Simulation summary

Task: estimate the r2SCAN+rVV10, from the optical spectrum result for SrLaBi (space group I4/mmm).
Answer: ħω_p (Drude) 3.06 eV

Task: estimate the DFT (PBEsol) result for SrCu$_9$Zn$_2$ (space group I4$_1$/amd) (wavelength: 633, thickness: 10).
Answer: average 400–700 nm optical absorption per particle volume for a small spherical nanoparticle in water 23.3 μm² per μm³, average 700–1350 nm optical absorption per particle volume for a small spherical nanoparticle in water 1.8 μm² per μm³ and mean imaginary relative permittivity ε″ due to interband transitions in the 800–2500 nm range 49.1

Q: What does DFT (r2SCAN) give for perovskite Ti$_3$AlC?
A: The RMS Fermi velocity v$_F$,rms is 3.27 10⁵ m/s, the plasma energy along the a direction is 3.14 eV, the ω$_p$ (E ∥ b) is 3.14 eV and the c-axis plasma frequency is 3.14 eV.

Q: What does DFT (r2SCAN) give for the V$_6$CoNi (321) surface (space group Pm-3) (nonmagnetic calculation)?
A: The E$_{surf}$ is 3.17 J/m².

Q: What does DFT (r2SCAN) give for Sc3Al5O12 (space group Ia-3d)?
A: The lattice thermal conductivity along the most conductive direction at 300 K (BTE, r2SCAN) is 5.16 W m⁻¹ K⁻¹.

Q: What does DFT (r2SCAN) give for Sr$_2$Bi$_3$Nb$_3$O$_{14}$ (space group P-1)?
A: The bulk modulus is 62 GPa.

Task: estimate the hybrid DFT (HSE06) result for HfGeO$_4$ (space group I4$_1$/amd).
Answer: calculated energy band gap 6.30 eV

Q: What does DFT (r2SCAN) give for Ir$_3$Se$_8$ (space group R-3)?
A: The electron-phonon resistivity at 300 K is 171.4 uOhm cm.

Q: What does r2SCAN+rVV10 give for the BaGeTeO$_6$ (10-12) surface (space group P-6c2) (remark: may be polar)?
A: The E$_{surf}$ is 1.05 J/m².

Task: estimate the DFT (r2SCAN) result for Sc$_2$Co$_3$Si$_5$ (space group C2/c).
Answer: atomic volume 13.6 A^3/atom

Task: estimate the DFT (r2SCAN) result for the (101) surface of CrMnB3 (space group Cmcm).
Answer: E$_{vac}$ − E$_F$ 4.89 eV

Q: What does r2SCAN+U give for TiVO$_3$ (space group R-3)?
A: The rigidity modulus is 89 GPa and the modulus of elasticity is 231 GPa.

Task: estimate the derived from Eliashberg theory (on r2SCAN's linear response, with PBEsol's spin-orbit correction) result for Hf2Nb2C3 (space group R-3m) (spin-orbit: if heavy).
Answer: μ₀H_c(0 K) 0 mT

Task: estimate the Meep, on r2SCAN result for CaPdBi$_2$ (space group P4/nmm).
Answer: contrast of the reticle's dense line/space pattern 95.8 % and mask's best-focus shift between two pitches 7.8 nm

Task: estimate the an optimally tuned hybrid (PBE-based, with a spin-orbit correction) result for ordered Ge$_{0.125}$Si$_{0.875}$ (space group P-43m).
Answer: calculated smallest vertical gap minus fundamental gap at the optimally tuned hybrid level 0.00 eV

Q: What does r2SCAN+rVV10 give for In$_3$AsSe$_3$ (space group R3m)?
A: The ρ is 5.65 g/cc, the energy relative to the most stable decomposition products is 339 meV/atom, the E$_{coh}$ is 2.97 eV/atom and the DOS at the Fermi level is 0.02 per eV per atom.

Q: What does BSE on r2SCAN give for GaPSe2S2 (space group C2)?
A: The sulfur K-edge XANES linear dichroic signal is 0.43 Mb and the BSE core-exciton binding energy of the first S K-edge peak is 0.9 eV.

Q: What does G0W0@r2SCAN give for TlSe-type In$_{0.5}$Ga$_{0.5}$Se?
A: The band narrowing at E$_F$ from r2SCAN to G0W0 is -25 %, the r2SCAN+G0W0 occupied QP bandwidth is 7.49 eV and the Z(E$_F$) from r2SCAN-based G0W0 is 0.748.

Q: What does DFT (PBEsol) give for Heusler MgNi$_2$Sb?
A: The rigidity modulus is 46 GPa and the modulus of elasticity is 123 GPa.

Q: What does DFT (r2SCAN) give for ZrRu3B (space group Pm-3m)?
A: The bulk modulus is 252 GPa.

Q: What does Meep, on r2SCAN with the gap of HSE06 give for BiGaTeO6 (space group P312)?
A: The metalens zone efficiency at 365 nm is 76.1 %.

Q: What does linear response in r2SCAN give for Zr$_2$Mo$_2$C$_3$ (space group R-3m)?
A: The dimensionless e-ph coupling constant is 0.74.

Q: What does DFT (r2SCAN) give for MoRh$_2$ (space group Pnma)?
A: The phonon contribution to the resistivity at T = 300 K along the best-conducting axis is 17.16 uOhm cm.

Q: What does Meep, on r2SCAN+U with the gap of HSE06 give for Mg$_3$V$_4$(PO$_4$)$_6$ (space group P-1)?
A: The wire-grid polarizer extinction ratio at 248 nm is 2.8 dB and the transmission of the wire grid at 248 nm is 87 %.

Task: estimate the Boltzmann equation in the hybrid HSE06 result for CuInSeS (space group I2$_1$2$_1$2$_1$).
Answer: HSE06 BTE fraction of phonon thermal conductivity arising from intermode tunneling at 300 K 1.89 %, lattice thermal conductivity anisotropy κ$_{max}$/κ$_{min}$ at 300 K (HSE06) 1.07, HSE06 lattice thermal conductivity along the least conductive direction at 300 K 5.49 W m⁻¹ K⁻¹, mean relative phonon linewidth at 300 K (HSE06) 2.8 % and orientationally averaged κ$_{ph}$ at T = 300 K from the BTE with HSE06 force constants 5.66 W m⁻¹ K⁻¹

Q: What does DFT (r2SCAN) give for Pb$_2$Tm$_6$MnS$_{14}$ (space group P3)?
A: The enthalpy of formation is -1.63 eV/atom.

Task: estimate the phonons alone in r2SCAN, at 300 K result for CaPdIn$_2$ (space group Cmcm).
Answer: conduction-electron mean free path at 300 K calculated with r2SCAN plus any correction for spin-orbit interaction 10.7 nm and phonon contribution to the electrical resistivity at 300 K at the r2SCAN level, with any spin-orbit coupling (SOC) correction included 15.81 uOhm cm

Task: estimate the DFT (r2SCAN) result for the Sc$_3$GaS (103) surface (space group Pnma).
Answer: E$_{vac}$ − E$_F$ 3.37 eV

Task: estimate the r2SCAN+U result for infinite-layer CaCuO$_2$.
Answer: bulk modulus 136 GPa
Measurements on CaCuO2 (P4/mmm) find a bulk modulus of 96 GPa.

Q: What does hybrid DFT (HSE06) give for KNdZnTe$_3$ (space group Cmcm) (remark: 4f levels left out)?
A: The calculated energy band gap is 1.94 eV.

Q: What does r2SCAN+rVV10 give for NaCo2(SeO4)2(OH)·H2O (space group Cm)?
A: The maximum magnetic moment on an individual atom is 2.53 Bohr magnetons, the saturation magnetic polarisation J$_s$ is 0.00 T and the energy advantage of parallel spin alignment over the best alternative arrangement is -4 meV per magnetic atom.

Q: What does DFT (r2SCAN) give for the (110) surface of Ni3RhGa4 (space group P4/mmm) (no spin)?
A: The E$_{vac}$ − E$_F$ is 4.83 eV.